First-principles data

Crystal, Symmetry, Case, Method, Remark, Result, lab value
(100)-oriented Au4Ag3Sn2 surface, "C2/m, #12", 13.1 Å film, DFT-r2SCAN, -, surface formation energy 0.69 J m-2, -
KAlS2, "C2/c, #15", -, AM05, -, strong-absorption onset (α = 10 μm⁻¹) 4.547 eV; R at 589 nm 12.15 %; optical constant n at 589 nm 2.070; Im(ñ) at 589 nm 0.000; optical constant n at 193 nm 2.530; Im(ñ) at 193 nm 1.240, -
TiNi2, "P6_3/mmc, #194", -, DFT-HSE06, -, "near-Fermi-level density of states (DOS, window half-width ≈ 0.4 eV) 0.793 states/eV per atom", -
(100)-oriented Y3Cu2 surface, "Cmmm, #65", 6.6 Å film, DFT (LDA), -, work function 3.36 eV, -
ordered Cd0.25Zn0.75Se0.75Te0.25, "R3m, #160", -, DFT-PBEsol, -, ΘD (elastic) 232.9 K, -
zinc-blende CdSe, F-43m, "Hg substituting for Cd, 1 in 16", DFT-HSE06, -, theoretical largest eigenvalue gap in the neighborhood of the Fermi level 1.387 eV; theoretical E_gap (HOMO-LUMO) 1.387 eV, "undoped CdSe (sphalerite, F-43m): band gap = 1.7 eV (300 K, direct)"
NbSe4, "P4/mcc, #124", -, DFT-HSE06, -, theoretical Eg 0.00 eV, -
Ca3GaO, "Pm-3m, #221", "substitutional In on the Ga site, 1 in 8", r2SCAN+SOC, -, energy of substitution -0.28 eV, -
Cu2FeAlO4, P-3m1, "(10-10) surface, 4.9 Å film", DFT-r2SCAN, -, total magnetic moment per atom 0.62 μB/atom, -
MgCuP, "P6_3/mmc, #194", -, DFT-r2SCAN, -, lattice constant a 3.902 Å; lattice constant c 7.041 Å, -
(100)-oriented BaPtNiAl5 surface, "Imm2, #44", 4.1 Å film, mBEEF, -, work function 3.20 eV, -
(010)-oriented ordered CdS0.75Te0.25 surface, "Cm, #8", 6.4 Å film, BLYP, doubtful: it includes the strain energy of another functional's geometry, surface formation energy 0.21 J m-2, -
K4Ag2SbBi, "Amm2, #38", -, DFT (LDA), -, volume 31.2 Å³/atom, -
Zr3C2O, C2/m, "F substituting for O, 1 in 6", DFT-PBEsol, -, energy of substitution 1.34 eV, -
ordered Sr1.5Ca0.5GeO4, "Amm2, #38", -, DFT-r2SCAN, -, Ca2GeO4–Sr2GeO4 mixing energy (I4/mmm endmembers as reference) 8.716 meV/atom, -
Cs3H2F, "P-3m1, #164", "neutral Cs vacancy (next to 6 H), 24-atom cell", DFT-PBEsol, -, theoretical largest eigenvalue gap in the neighborhood of the Fermi level 2.821 eV; theoretical E_gap (HOMO-LUMO) 0.000 eV, -
(110)-oriented VNiGe surface, "Pnma, #62", 9.3 Å film, DFT-PBEsol, -, surface formation energy 2.29 J m-2, -
SrRh6SbAs3, P-6m2, "neutral Sb-on-Rh antisite (11-fold site), 33-atom cell, from the pure elements", DFT-PBEsol, -, E_f 2.71 eV, -
(010)-oriented Zr2Pt2Ga surface, "C2/c, #15", 8.4 Å film, DFT-HSE06, -, "near-Fermi-level density of states (DOS, window half-width ≈ 0.2 eV) 0.608 states/eV per atom", -
(11-20)-oriented Li3CuCl4 surface, "R3m, #160", 3.8 Å film, PBEsol+U, doubtful: it includes the strain energy of another functional's geometry, surface formation energy 0.20 J m-2, -
Hf2Fe3Sn, P63/mmc, "neutral Fe vacancy, 36-atom cell", PBEsol+DMFT, -, largest long-lived d-shell local moment in the paramagnetic state 1.360 Bohr magnetons; maximum short-time (τ = 0) d-shell moment 2.158 Bohr magnetons, -
FePt2, -, "(10-10)-cut slab, about 13 Å thick, with Cr for the outermost Fe", DFT-r2SCAN, -, total magnetic moment per atom 1.36 μB/atom, -
SrFe2OS2, "Pmmn, #59", -, MGGAC, not the ground state, "near-Fermi-level density of states (DOS, window half-width ≈ 0.4 eV) 0.280 states/eV per atom; DOS spin polarization near EF -99.98 %; highest spin moment of any atom 3.555 Bohr magnetons", "ordered moment = 3.31 μB (for Fe, 10 K, neutron powder diffraction)"
CoPd, R-3m, "(10-11) surface, 9.1 Å film", HSE12s, -, work function 4.50 eV, -